Calculated properties

| compound | symmetry | measured | method | result |
|---|---|---|---|---|
| orthorhombic SrFe2TeO6 | Cmc2_1 | - | DFT (r2SCAN) | largest atomic magnetic moment 3.60 Bohr magnetons; μ_0M_s 0.00 T; magnetic energy difference ΔE = E_other − EFM (lowest-energy other order) -276 meV per magnetic atom |
| orthorhombic Ba2ScCrN4 | Pca2_1 | - | DFT (r2SCAN) | mean atomic volume 17 A^3/atom |
| orthorhombic Al2HfTe5 | Pnma | - | r2SCAN+rVV10 | D_calc 5.57 g/cm³; ΔE vs. competing phases 31 meV/atom; cohesive energy 4.00 eV atom⁻¹; density of states at the Fermi energy 0.18 per eV per atom |
| tetragonal Ta2PbSe | P4/nmm | - | DFT (r2SCAN) | mean atomic volume 23 A^3/atom |
| triclinic ZnSiO2 | P1 | - | DFT (r2SCAN) | formation energy per atom -2.2 eV atom⁻¹ |
| chalcopyrite CuAlSe2 | I-42d | volume 21.54 Å³/atom (diffraction) | r2SCAN+rVV10 | mean atomic volume 21 A^3/atom |
| triclinic Cu2Be2O5 | P1 | - | DFT (r2SCAN) | formation energy per atom -1.6 eV atom⁻¹ |
| orthorhombic Au2SbSe3 | Pbcm | - | r2SCAN+rVV10 | magnetic moment 0.0 μB per atom |